Simulation summary

With GGA-PBEsol, we obtain for BaTiNb2O8 (P-3m1) (+3% uniaxial strain along [11-20], other dimensions held) (remark: without LO-TO splitting) a highest-frequency Γ mode without LO–TO splitting of 918 1/cm.
Calculations on AgCuHgSnS4 (#82) with MACE-MPA-0 (machine-learned potential) (remark: without LO-TO splitting) yield a highest-frequency Γ mode without LO–TO splitting of 303 1/cm.
With r²SCAN, we obtain for chalcopyrite ZnSnN2 (+1% biaxial strain in the (001) plane, other dimensions held) (remark: without LO-TO splitting) a highest-frequency Γ mode without LO–TO splitting of 646 1/cm.
With r²SCAN, we obtain for CsVTe3 (#20) (remark: without LO-TO splitting) a highest-frequency Γ mode without LO–TO splitting of 302 1/cm.
Calculations on B4PAsSb2 (#160) (+0.5% uniaxial strain along [11-20]) with HSE (remark: without LO-TO splitting) yield a highest-frequency Γ mode without LO–TO splitting of 778 1/cm.
With PET-OMat-S+D3(BJ) (machine-learned potential), we obtain for Mn2CoAl (F-43m) (+3% biaxial strain in the (110) plane) (remark: without LO-TO splitting) a highest-frequency Γ mode without LO–TO splitting of 373 1/cm.
With PET-OMat-S (machine-learned potential), we obtain for GaAl6P3As4 (C2/m) (remark: without LO-TO splitting) a highest-frequency Γ mode without LO–TO splitting of 301 1/cm.
With HSE06+D3, we obtain for alpha-O (at 3 GPa) (remark: without LO-TO splitting) a highest-frequency Γ mode without LO–TO splitting of 1746 1/cm.
With PET-MAD-S 1.6 (machine-learned potential), we obtain for Ga4AlBSb6 (#156) (remark: without LO-TO splitting) a highest-frequency Γ mode without LO–TO splitting of 538 1/cm.
With r²SCAN, we obtain for BaCaZnTe3 (#63) (remark: without LO-TO splitting) a highest-frequency Γ mode without LO–TO splitting of 203 1/cm.
With PET-OMat-S (machine-learned potential), we obtain for PdPt5Fe2 (#139) (remark: not the ground state; without LO-TO splitting) a highest-frequency Γ mode without LO–TO splitting of 219 1/cm.
With GGA-PBEsol, we obtain for WSe3 (#221) (remark: without LO-TO splitting) a highest-frequency Γ mode without LO–TO splitting of 243 1/cm.
Calculations on AgSO4 (#2) with GGA-PBEsol (remark: without LO-TO splitting) yield a highest-frequency Γ mode without LO–TO splitting of 1072 1/cm. Measurements on AgSO4 (beta, monoclinic CuSO4-related, P21/c) find a highest zone-centre phonon of 1184 cm⁻¹ (powder, Raman spectroscopy).
Calculations on BaSrZn (#216) with GGA-PBEsol (remark: without LO-TO splitting) yield a highest-frequency Γ mode without LO–TO splitting of 99 1/cm.
With r²SCAN, we obtain for Y4Au3Li (#123) (-2.4% biaxial strain in the (001) plane) (remark: without LO-TO splitting) a highest-frequency Γ mode without LO–TO splitting of 330 1/cm.
Calculations on MnAlTe (#216) (on the lattice of MnRhTe) with MACE-MPA-0 (machine-learned potential) (remark: without LO-TO splitting) yield a highest-frequency Γ mode without LO–TO splitting of 197 1/cm.
Calculations on Ag3Sn4 (#166) with GGA-PBEsol (remark: without LO-TO splitting) yield a highest-frequency Γ mode without LO–TO splitting of 173 1/cm.
With PET-OMAD-S (machine-learned potential), we obtain for Al5N2As2Sb (R3m) (remark: without LO-TO splitting) a highest-frequency Γ mode without LO–TO splitting of 671 1/cm.
With PET-MAD-S 1.6 (machine-learned potential), we obtain for LaCu4Pd (F-43m) (remark: without LO-TO splitting) a highest-frequency Γ mode without LO–TO splitting of 260 1/cm.
With HSE, we obtain for BaScMg2In2 (#164) (remark: without LO-TO splitting) a highest-frequency Γ mode without LO–TO splitting of 260 1/cm.
Calculations on Cu5In (#12) (-3% biaxial strain in the (001) plane) with GGA-PBEsol (remark: without LO-TO splitting) yield a highest-frequency Γ mode without LO–TO splitting of 246 1/cm.
With GGA-PBEsol, we obtain for beta-RbCuC2 (remark: without LO-TO splitting) a highest-frequency Γ mode without LO–TO splitting of 1957 1/cm. Measurements on RbCuC2 (P42/mmc) find a highest zone-centre phonon of 1949 cm⁻¹ (powder, FT-Raman).
Calculations on SnSb2Te4 (#166) with rVV10 (remark: without LO-TO splitting) yield a highest-frequency Γ mode without LO–TO splitting of 151 1/cm. Experiment gives it a highest zone-centre phonon of 160.9 cm⁻¹ (Raman scattering).
With optB88-vdW, we obtain for IrPdCuGa (F-43m) (at 10 GPa) (remark: without LO-TO splitting) a highest-frequency Γ mode without LO–TO splitting of 229 1/cm.